Computed values

Si5CGe4 in R3m, rhombohedral was studied in GGA-PBEsol, where its volume equals 19.0 Å³/atom.
Within r²SCAN, Ag2HgGeS2Se2 in Fmm2, orthorhombic is found to have a lattice constant a of 8.065 Å, a lattice constant b of 8.295 Å, a lattice constant c of 11.88 Å, a density of 5.943 g/cm³ and a mean distance to the nearest neighbour of 2.397 Å.
As measured, LaNiC2 (Amm2) has a Debye temperature of 445 K (orthorhombic Amm2, calorimetric, low-temperature specific heat). Within r²SCAN, lanthanum nickel carbide in Amm2, orthorhombic is found to have a transverse speed of sound in a polycrystal of 3.531 km/s and an elastic Debye temperature of 485.6 K.
Within DD-PBE0, beta-BaZrP2O8 is found to have a calculated smallest direct gap of 7.475 eV.
In experiments on Cu3Si (phase not stated), the resistivity is 53 μΩ cm (film, 293 K). Within GGA-PBEsol, tricopper silicide in I4/mmm, tetragonal is found to have a phonon-limited resistivity at 300 K of 5.8 μΩ cm.
Experiment gives LiSi (I41/a) a density of 1.852 g/cm³. Within r2SCAN+D3(BJ), LiSi in P3m1 is found to have a density of 1.749 g/cm³, a mean distance to the nearest neighbour of 2.465 Å, a lattice constant a of 3.780 Å, a lattice constant c of 5.374 Å and a mean distance from the Li site to its first shell of neighbours of 2.588 Å.
Within GGA-PBEsol, Ba4AsTe2I in I4/mmm, tetragonal is found to have an elastic Debye temperature of 172.5 K.
BaCaZn2Si2 in P-3m1, trigonal (on the lattice of BaCaZn2Ge2) was studied in AM05, where its density of states within about 0.2 eV of the Fermi level equals 0.189 states/eV per atom.
Within r2SCAN0, Lu5YO9 in P31m, trigonal is found to have a calculated smallest direct gap of 6.848 eV.
Within rVV10, Cu2MoBr6 in R-3, rhombohedral is found to have a density of states within about 0.2 eV of the Fermi level of 0.531 states/eV per atom, a spin polarisation near the Fermi level of 97.86 % and a largest spin moment on one atom of 1.793 μB.
Within PET-MAD-S 1.6 (machine-learned potential), BeCd4Se5 in R3m, rhombohedral is found to have a lowest optical phonon at the zone centre (negative if imaginary) of 26.17 cm⁻¹.
Al4NP3 in Amm2, orthorhombic was studied in GGA-PBEsol, where its elastic Debye temperature equals 563.5 K.
Bi4TeSe5 in Cm, monoclinic was studied in r2SCAN+rVV10 (remark: doubtful: it includes the strain energy of another functional's geometry), where its energy of formation equals -0.42 eV/atom.
Within GGA-PBEsol, V2Ru5Ir in Amm2 is found to have a lowest optical phonon at the zone centre (negative if imaginary) of -75.25 cm⁻¹.
SnSTe in I2_12_12_1, orthorhombic was studied in GGA-PBEsol, where its calculated smallest direct gap equals 0.540 eV.
Within r²SCAN, rock-salt tin monophosphide (remark: without LO-TO splitting) is found to have a top optical phonon of 113 cm-1.